Simulation summary

We ran MACE-MPA-0 (machine-learned potential) on Ga$_2$Ni$_2$Sr in #129 and found that its volume is 18.4 Å³/atom.
When Cu2Ni3Sn2 in C2/m (at 6 GPa) is calculated with DFT (r2SCAN), the volume is 14.9 Å³/atom.
We ran DFT (r2SCAN) on PbSnPd$_6$Mg$_4$ in #12 and found that its volume is 16.7 Å³/atom.
We ran DFT-PBEsol on ThCr2Si2-type SmCo2P2 and found that its volume is 13.9 Å³/atom.
When Mg5Hg2Se3Te4 in R3m is calculated with DFT-PBEsol, the volume is 30.6 Å³/atom.
When Sn3Ge7Si2 in Cm (+2% biaxial strain in the (010) plane) is calculated with DFT-PBEsol, the volume is 25.5 Å³/atom.
When In4AlN4As in R3m is calculated with DFT-PBEsol, the volume is 16.4 Å³/atom.
When ScCa2TaO6 in Fm-3m is calculated with MACE-MPA-0 (machine-learned potential), the volume is 13.2 Å³/atom.
We ran r²SCAN+rVV10 on C$_{34}$H$_{42}$N$_6$NiS$_4$ in #2 (at 2 GPa) (remark: doubtful: the cell isn't fully relaxed) and found that its volume is 8.7 Å³/atom. In experiments on C34H42N6NiS4 (P-1) at ambient pressure, the volume is 10.96 Å³/atom (296 K, diffraction).
We ran PET-OMAD-S (machine-learned potential) on SrF$_2$ in #129 and found that its volume is 14.8 Å³/atom. Measurements on SrF2 (Fm-3m) find a volume of 15.54 Å³/atom (diffraction).
We ran DFT (r2SCAN) on Co$_3$NbB$_2$ in #191 and found that its volume is 9.7 Å³/atom.
We ran GAM on Ni$_3$Pd$_3$Co$_2$ in #47 and found that its volume is 13.1 Å³/atom.
When Au2MoO4 in Fd-3m is calculated with DFT-PBEsol, the volume is 14.4 Å³/atom.
When Mg2HfZrN4 in P2/m is calculated with PET-MAD-S 1.6 (machine-learned potential), the volume is 11.3 Å³/atom.
When C2H8FN4O4P in Cc is calculated with rVV10, the volume is 9.3 Å³/atom. Measurements on it find a volume of 9.40 Å³/atom (120 K, diffraction).
When BiVO$_3$ in #221 is calculated with DFT (LDA) (remark: not the ground state; doubtful), the volume is 11.2 Å³/atom.
When ordered Ga$_{0.75}$Al$_{0.25}$As in #8 is calculated with DFT (LDA), the volume is 22.2 Å³/atom.
When Co$_2$MnGe in #225 (+1.5% biaxial strain in the (001) plane) is calculated with DFT (LDA), the volume is 11.1 Å³/atom.
When ordered TiFeRhGa$_{0.5}$Al$_{0.5}$ in #115 is calculated with DFT (r2SCAN), the volume is 13.0 Å³/atom.
When CdPb$_3$Se$_4$ in #139 is calculated with hybrid DFT (HSE06), the volume is 27.8 Å³/atom.
We ran MACE-MPA-0 (machine-learned potential) on ErZrCo2 in Fm-3m (-3% biaxial strain in the (110) plane) and found that its volume is 16.7 Å³/atom.
When Zn$_3$Pd$_2$ in #164 is calculated with DFT-PBEsol, the volume is 15.6 Å³/atom.
We ran SOGGA on InGa$_2$AgSc$_4$ in #166 and found that its volume is 19.3 Å³/atom.
We ran GAM on ordered SnS$_{0.5}$Se$_{0.125}$Te$_{0.375}$ in #12 and found that its volume is 31.5 Å³/atom.